Computed values

As measured, Ba2ZnS3 (Pnma) has a band gap of 3.18 eV (powder, optical absorption spectrum). Calculations on Ba2ZnS3 (Pnma) with r2SCAN yield a theoretical min. direct gap of 2.359 eV. Calculations on PdSe2Br6 (P-1, triclinic) with HSE06+D3 yield a theoretical min. direct gap of 2.572 eV, a modulus of rigidity (Hill average) of 4.05 GPa, a Hill-averaged Young's modulus of 10.31 GPa and a Voigt-Reuss-Hill Poisson ratio ν_VRH of 0.274. With HSE06, we obtain for GaSbO4 (P2/c, monoclinic) a theoretical min. direct gap of 3.265 eV and a median of the energy distribution of optical transitions of 11.31 eV. Calculations on In2Al2STe3 (P3m1, trigonal) (+2% isotropic strain within the (0001) plane) with HSE06+D3 yield a theoretical min. direct gap of 0.976 eV, an orientationally averaged effective hole mass (harmonic average) of 0.349 m_e, a strain energy of 6.215 meV atom⁻¹ and an average in-plane normal stress (+ tensile, − compressive) of 1.539 GPa. Calculations on Al3B3N3SbP2 (P31m) (+1.5% biaxial strain in the (0001) plane) with SCAN yield a theoretical min. direct gap of 0.853 eV. With HSEsol, we obtain for AgSbS (Pnma, orthorhombic) a theoretical min. direct gap of 0.790 eV. With SCAN0, we obtain for CsHgGaF6 (P312, trigonal) (shear strain of +3% between the [11-20] and [1-100] directions) a theoretical min. direct gap of 6.220 eV. With LDA, we obtain for C6H6S4 (P21, monoclinic) a theoretical min. direct gap of 1.170 eV. With HISS, we obtain for RbIBr (Cm) a theoretical min. direct gap of 2.179 eV. With TPSS, we obtain for K3Cl2Br (P-3m1, trigonal) a theoretical min. direct gap of 5.122 eV. Calculations on SrNiSO6 (P312, trigonal) with PBEsol yield a theoretical min. direct gap of 1.124 eV. With GW (G₀W₀@HSE06), we obtain for C6H8Al2O4 (P-1, triclinic) (-1% uniaxial strain parallel to [001]) a theoretical min. direct gap of 5.956 eV.